Calculations on the (001) surface of CuTa2S4 [Pnma] with r2SCAN+D4 yield a specific surface energy of 0.74 J m-2.

Calculations on the V5AlC2 (010) surface [Immm] with r2SCAN yield a specific surface energy of 2.69 J m-2.

With r2SCAN, we obtain for LaAl5 [P6/mmm] a square root of the Fermi-surface average of v_F² of 7.34 10⁵ m/s, an a-axis plasma energy ħω_p of 5.67 eV, a b-axis plasma energy ħω_p of 5.67 eV and a c-axis plasma energy ħω_p of 6.28 eV.

Calculations on LaIr2Zn2 [I4/mmm] with r2SCAN yield a magnetization M of 0.00 μ_B/atom.

With r2SCAN+rVV10, we obtain for tetragonal rutile SnO2 a rigidity modulus of 98 GPa and an E of 256 GPa. Experimentally, it has a shear modulus of 101.8 GPa (cassiterite (rutile structure), 298 K, isotropic average) and a Young's modulus of 263 GPa (298 K).

Calculations on tetragonal La2CoO4 [I4/mmm] with r2SCAN yield an atomic volume of 13.6 Å³/atom. Measurements on La2CoO4 (Cmce) find a volume of 13.50 Å³/atom (diffraction).

With the study of a defect (r2SCAN+rVV10, against HSE06's band edges), we obtain for a zinc monovacancy in SrZn2As2 [P-3m1] a defect formation energy at mid-gap under the most favorable growth conditions of 0.54 eV.

With r2SCAN, we obtain for Ho2MgTe4 [Fd-3m] an incompressibility of 44 GPa.

With r2SCAN, we obtain for Ag2PbGeS4 [Ama2] a r2SCAN electronic dielectric constant of 7.74.

With r2SCAN, we obtain for SrC2O2N2 [R3c] an elongation of the equilibrium morphology of 1.

With HSE06, we obtain for Zn32Ta15NbO72 [P3] a theoretical energy gap of 4.73 eV.

With r2SCAN, we obtain for LiEuAg2P2 [P-3m1] a rigidity modulus of 31 GPa and an E of 80 GPa.

Calculations on ZrCuZn5 [P4/mmm] with r2SCAN yield a magnetization M of 0.00 μ_B/atom.

Calculations on interstitial H in BaAs2O6 [C2/c] with r2SCAN, against HSE06's band edges yield a donor ionization energy of 1.58 eV, an ionisation energy of the defect's deepest level with respect to the closer band edge of 1.58 eV, an acceptor energy level E_A measured from the top of the valence band of 3.42 eV and an E_f(H_i⁺, E_F = E_VBM) of -2.38 eV.

With r2SCAN+U, we obtain for uvarovite garnet Ca3Cr2Si3O12 a magnetization M of 0.00 μ_B/atom.

Calculations on Lu2ZrO5 [P-1] with HSE06 yield a theoretical E_g^dir of 5.17 eV and a theoretical energy gap including spin-orbit interaction of 5.10 eV.